Calculated properties

SnSi2Ge3 (space group Imm2) (-2% [010] uniaxial strain) was studied in DFT-PBEsol, where its lattice constant a equals 4.047 Å, its lattice constant b equals 11.88 Å, its lattice constant c equals 5.770 Å, its density equals 4.704 g/cm³, its mean distance to the nearest neighbour equals 2.416 Å and its shortest distance from Sn to its first shell of neighbours equals 2.593 Å.
Within r²SCAN+D3(BJ), ZrPtAs2Cl2 (space group P2/m) (at 6 GPa) is found to have a lattice constant a of 5.906 Å, a lattice constant b of 3.652 Å, a lattice constant c of 6.330 Å, a density of 7.147 g/cm³, a mean distance to the nearest neighbour of 2.462 Å and a shortest distance from Cl to its first shell of neighbours of 2.478 Å.
TiWSi4 (space group Amm2) (biaxially strained by +0.8% in the (001) plane) was studied in DFT-PBE, where its lattice constant a equals 3.925 Å, its lattice constant b equals 3.408 Å, its lattice constant c equals 12.83 Å, its density equals 6.656 g/cm³, its mean distance to the nearest neighbour equals 2.581 Å and its shortest distance from Ti to its first shell of neighbours equals 2.652 Å.
K3NaCu4Mo4N8 (space group I-4m2) (at 1.5 GPa) was studied in DFT-PBE, where its lattice constant a equals 7.271 Å, its lattice constant c equals 12.21 Å, its density equals 4.582 g/cm³, its mean distance to the nearest neighbour equals 2.150 Å, its shortest distance from N to its first shell of neighbours equals 1.962 Å and its longest distance from N to its first shell of neighbours equals 2.149 Å.
Hf2NbO6 (space group P-3m1) was studied in DFT-PBE, where its lattice constant a equals 3.562 Å, its lattice constant c equals 8.794 Å, its density equals 9.379 g/cm³, its mean distance to the nearest neighbour equals 2.181 Å, its shortest distance from Hf to its first shell of neighbours equals 2.186 Å and its longest distance from Hf to its first shell of neighbours equals 2.210 Å.
Within PBE+D3(BJ), TaAlF5 (space group Immm) is found to have a lattice constant a of 3.391 Å, a lattice constant b of 7.145 Å, a lattice constant c of 7.817 Å, a density of 5.312 g/cm³, a mean distance to the nearest neighbour of 1.836 Å and a shortest distance from Al to its first shell of neighbours of 1.695 Å.
Within DFT-PBEsol, LiSb3O8 (space group P21/c) (at 6 GPa) is found to have a lattice constant a of 5.583 Å, a lattice constant b of 4.649 Å, a lattice constant c of 10.25 Å, a density of 6.288 g/cm³, a mean distance to the nearest neighbour of 1.968 Å and a shortest distance from Li to its first shell of neighbours of 1.972 Å. Measurements on LiSb3O8 (P21/c) find a = 5.602 Å (powder, X-ray diffraction, on the paper's own axes).
Within DFT-PBEsol, Ni3AgAl4 (space group Cmmm) (biaxially strained by +0.75% in the (001) plane) is found to have a lattice constant a of 6.106 Å, a lattice constant b of 11.93 Å, a lattice constant c of 2.816 Å, a density of 6.348 g/cm³, a mean distance to the nearest neighbour of 2.533 Å and a shortest distance from Ni to its first shell of neighbours of 2.503 Å.
TiPt3Si4 (space group Pm) (at 6 GPa) was studied in DFT-PBE, where its lattice constant a equals 5.538 Å, its lattice constant b equals 3.515 Å, its lattice constant c equals 6.150 Å, its density equals 10.34 g/cm³, its mean distance to the nearest neighbour equals 2.446 Å and its shortest distance from Pt to its first shell of neighbours equals 2.405 Å.
CrNbN2 (space group R-3m) was studied in DFT (LDA), where its lattice constant a equals 3.029 Å, its lattice constant c equals 13.89 Å, its density equals 7.808 g/cm³ and its mean distance to the nearest neighbour equals 2.069 Å.
Pb2TiNbO6 (space group P4/mmm) was studied in DFT-PBEsol, where its lattice constant a equals 3.984 Å, its lattice constant c equals 7.962 Å, its density equals 8.554 g/cm³ and its mean distance to the nearest neighbour equals 2.131 Å.
Y2SbVO7 (space group Imma) was studied in PBE+U, where its lattice constant a equals 7.260 Å, its lattice constant b equals 7.379 Å and its lattice constant c equals 10.30 Å.